antifluorite Li2Te (space group Fm-3m) by SevenNet-0 (machine-learned potential) → mean atomic volume 23 Å³ per atom [measured: volume 22.93 Å³/atom (diffraction)]
Cs3RbWSeO6 (space group P3) by LDA → mean atomic volume 23 Å³ per atom
EuTiO3 (space group I4/mcm) by LDA → mean atomic volume 11 Å³ per atom [measured: EuTiO3 (Pm-3m): volume 11.91 Å³/atom (diffraction)]
palladium disulfide (space group Pbca, #61) by WC → mean atomic volume 18 Å³ per atom [measured: volume 18.99 Å³/atom (diffraction)]
ordered CdS0.75Se0.25 (space group Amm2, #38) by PBE → mean atomic volume 27 Å³ per atom
cubic gallium nitride by PET-OMAD-S (machine-learned potential) → mean atomic volume 11 Å³ per atom [measured: GaN (P63mc): volume 11.52 Å³/atom (diffraction)]
MgCdZnS3 (space group Cmc21, #36) by PBE+D3(BJ) → mean atomic volume 23 Å³ per atom
Li3Au2F5 (space group Immm, #71) by PBEsol → mean atomic volume 10 Å³ per atom
dicalcium nitride (space group R-3m, #166) by PET-OMAD-S (machine-learned potential) → mean atomic volume 25 Å³ per atom [measured: volume 24.02 Å³/atom (298 K, diffraction)]
tungsten trioxide (space group P21/c, #14) by PET-OMat-S (machine-learned potential) (remark: doubtful) → mean atomic volume 14 Å³ per atom [measured: WO3 (P4/nmm): volume 13.83 Å³/atom (diffraction)]
ordered InP0.4Sb0.6 (space group Imm2, #44) by r2SCAN → mean atomic volume 31 Å³ per atom
AlInGaAs3 (space group P1, #1) by PBEsol → mean atomic volume 24 Å³ per atom
YTh3P8 (space group Pm, #6) by PET-OMat-S (machine-learned potential) → mean atomic volume 21 Å³ per atom
SnGeSTe (space group R3m, #160) by PBEsol → mean atomic volume 25 Å³ per atom
ordered Si1.5Ge0.5C (space group Cm, #8) by GFN1-xTB (tight binding) (remark: doubtful: it relaxed to a cell whose proportions differ from the given one's by over 8%) → mean atomic volume 15 Å³ per atom
ZrTiNbN3 (space group Imm2, #44) by SevenNet-0 (machine-learned potential) → mean atomic volume 11 Å³ per atom
Ca3Pb (space group Pm-3m) by PBEsol → mean atomic volume 31 Å³ per atom
Zn2CdHgSe4 (space group P-42m, #111) by PBEsol → mean atomic volume 25 Å³ per atom
scandium aluminate (space group Cm, #8) by r2SCAN → mean atomic volume 11 Å³ per atom [measured: ScAlO3 (Pnma): volume 9.30 Å³/atom (293 K, diffraction)]
MgAgAs-type LuNiSb by r2SCAN → mean atomic volume 20 Å³ per atom [measured: volume 20.04 Å³/atom (diffraction)]
rocksalt lead selenide by r2SCAN → mean atomic volume 29 Å³ per atom [measured: volume 28.45 Å³/atom (120 K, diffraction)]
ZrSeTe (space group P3m1, #156) by PBE+D3(BJ) → mean atomic volume 26 Å³ per atom
In2GaAlSb4 (space group Cm, #8) by vdW-DF-C09 → mean atomic volume 32 Å³ per atom
Mg2Y4GeSb3 (space group Amm2, #38) by PBEsol → mean atomic volume 25 Å³ per atom
Mg2SnZnO4 (space group P4/mmm) by PBEsol → mean atomic volume 12 Å³ per atom
GST124 (space group R3m, #160) by rev-vdW-DF2 → mean atomic volume 31 Å³ per atom
PtAl (space group P4/mmm) by MACE-MPA-0 (machine-learned potential) → mean atomic volume 15 Å³ per atom
CaAgAs (space group P63/mmc) by PBEsol → mean atomic volume 22 Å³ per atom [measured: CaAgAs (P-62m): volume 21.32 Å³/atom (diffraction)]
orthorhombic LaScO3 (space group Pnma) by PBEsol → mean atomic volume 13 Å³ per atom [measured: volume 13.31 Å³/atom (diffraction)]
Sc2Ta2Al3GaSi4 (space group C2, #5) by PBE → mean atomic volume 17 Å³ per atom
RbZnBr3 (space group P63/mmc, #194) by PBEsol → mean atomic volume 29 Å³ per atom
PbSn2O3 (space group Pmmn, #59) by rev-vdW-DF2 → mean atomic volume 19 Å³ per atom